Computed values

crystal  space group  system  theory  remark  result  lab value
trigonal Ba5V5O14  P-3m1, No. 164  biaxially strained by +1.5% in the (0001) plane, cell otherwise fixed  GGA-PBEsol  doubtful  elastic strain energy 4.416 meV/atom; mean biaxial stress (tension positive) 3.455 GPa  -
trigonal LaMnSbO6  P312, No. 149  under biaxial strain of -2% in the (0001) plane  HSE  -  theoretical band-gap energy 4.25 eV  -
LaPt4AuGa2  R-3m  -  vdW-DF2  -  volume 21.2 Å³/atom  -
monoclinic Y4ZnPdAu2Al8  Cm, No. 8  -  mBEEF  -  theoretical band-gap energy 0.00 eV  -
monoclinic Sn3Se4Te2  Cm, No. 8  under 4.5 GPa pressure  r²SCAN+rVV10  -  mean density of states in a window of roughly ±0.2 eV centred on EF 0.332 states/eV per atom  -
tetragonal Zr2Pd2InAs  I-42d, No. 122  -  r²SCAN  -  theoretical band-gap energy 0.58 eV  -
Cu  Im-3m  -  BEEF-vdW  -  volume 12.3 Å³/atom  Cu (Fm-3m): volume = 11.81 Å³/atom (diffraction)
tetragonal CrMoN2  P4/mmm, No. 123  under 9 GPa pressure  HSE  doubtful: the run may have ended in a false, metastable or unconverged electronic or spin state  total magnetic moment per atom 0.29 μB per atom  -